First-principles data

Formula	Space group	Case	experiment	Method	Remark	Average volume per atom [Å3/atom]
ilmenite-type MgSnO3	-	under an applied pressure of 3 GPa	-	PET-OMat-S (machine-learned potential)	-	11.5
Zr5FeSb3	P63/mcm	-	-	GGA-PBE	-	20.9
ordered GeS0.375Se0.625	No. 12	under an applied pressure of 1 GPa	-	GGA-PBE	-	21.2
Se	P3121	-	volume 26.10 Å³/atom (diffraction)	DFT-LDA	-	22.8
ordered ZnTe0.5Se0.5	No. 115	biaxially strained by -1% in the (100) plane	-	PET-MAD-S 1.6 (machine-learned potential)	-	25.2
NiAl2	I4/mmm	-	-	RPBE	-	13.6
Sc3YN	No. 221	-	-	r2SCAN meta-GGA	-	20.1
PbZrTa2Se8	No. 8	-	-	GGA-PBE	-	29.8
epsilon-FeSi	P213	-	-	optB88-vdW	-	11.2
alpha-PbO2-type ZnF2	-	-	ZnF2 (P42/mnm): volume 11.56 Å³/atom (293 K, diffraction)	PBE+D3(BJ)	-	11.8
Ti3AlC2	P63/mmc	-	-	PET-OMat-S (machine-learned potential)	-	12.8
Ag3Zn	Pm-3m	-	-	GGA-PBEsol	-	16.0
NbWCN	Pmma	-	-	PET-MAD-S 1.6 (machine-learned potential)	-	10.6
Zn7SSe6	Imm2	+2.4% uniaxial strain along [100]	-	PET-OMAD-S (machine-learned potential)	-	22.1
Ca2La	No. 227	-	-	PET-OMAD-S (machine-learned potential)	-	40.0
ordered Ba0.5Sr0.5HfO3	No. 123	biaxially strained by +1.5% in the (110) plane	-	PET-OMAD-S (machine-learned potential)	-	14.3
Cu2ZnSiTe4	I-42m	-	-	MACE-MPA-0 (machine-learned potential)	-	27.6
ordered Ge0.5Si0.5O2	No. 82	biaxially strained by +1.2% in the (110) plane	-	PET-OMat-S (machine-learned potential)	-	16.2
T2-Ta5B2Si	-	-	-	PET-OMat-S (machine-learned potential)	-	14.1
K5Sr2P3	No. 69	-	-	GGA-PBE	-	34.3
FeNiB2	Pmc21	-1.5% uniaxial strain along [100]	-	SevenNet-l3i5 (machine-learned potential)	-	8.1
Ge2SiC	No. 25	-1% uniaxial deformation along [010]	-	PET-MAD-S 1.6 (machine-learned potential)	doubtful: it relaxed to a cell whose proportions differ from the given one's by over 8%	15.8
Zn7S5Se2	R3m	-	-	Stillinger-Weber (force field)	-	20.7
Sc2AlN3	P-3m1	+2% uniaxial strain along [11-20]	-	rVV10	-	10.7